{"compound": "Hf5C5O2", "space_group": "C2/m", "method": "PBE", "V/N [Å^3/atom]": 12}
{"compound": "BaTaO3", "space_group": "Pm-3m, #221", "system": "+1% biaxial strain in the (111) plane", "method": "LDA", "V/N [Å^3/atom]": 13}
{"compound": "beta-CdH2O2", "system": "+3% uniaxial strain along [11-20]", "measured": "unstrained CdH2O2 (Cm): volume = 9.85 Å³/atom (diffraction)", "method": "rev-vdW-DF2", "V/N [Å^3/atom]": 10}
{"compound": "CaTaO3", "space_group": "Pm-3m", "method": "PBEsol", "V/N [Å^3/atom]": 13}
{"compound": "ScTiO3", "space_group": "Pm-3m, #221", "system": "at 4 GPa", "method": "PET-OMat-S (machine-learned potential)", "V/N [Å^3/atom]": 11}
{"compound": "rock-salt rubidium chloride", "space_group": "Fm-3m, #225", "system": "at 1.5 GPa", "measured": "RbCl (Fm-3m) at ambient pressure: volume = 35.63 Å³/atom (diffraction)", "method": "LDA", "V/N [Å^3/atom]": 31}
{"compound": "Y4Fe9Ge5", "space_group": "R3m, #160", "method": "PBE", "V/N [Å^3/atom]": 16}
{"compound": "Pt5InSi", "space_group": "P4/mmm, #123", "method": "r2SCAN", "V/N [Å^3/atom]": 16}